r2SCAN meta-GGA gives LiSrSb (space group Pnma) a volume of 27.5 Å³ per atom. Measurements on it find a volume of 27.29 Å³/atom (diffraction).